* rocksalt magnesium telluride: M06-SX calculated smallest direct gap 3.322 eV [lab value: MgTe (F-43m): band gap = 3.5 eV (quoted in the Experimental column of Table 1)]
* In2Ga2AsSbP2 (Pm), at 1 GPa: HSE06 longest distance from Ga to its first shell of neighbours 2.591 Å, change in volume -1.474 %
* HfSe3 (P21/m), -0.5% biaxial strain in the (001) plane: rVV10 energy relative to the unstrained cell 0.507 meV/atom, mean in-plane stress, positive in tension -0.610 GPa
* monoclinic Re3Ta (No. 10): PET-MAD-S 1.6 (machine-learned potential) (remark: without LO-TO splitting) highest zone-center phonon 176 cm-1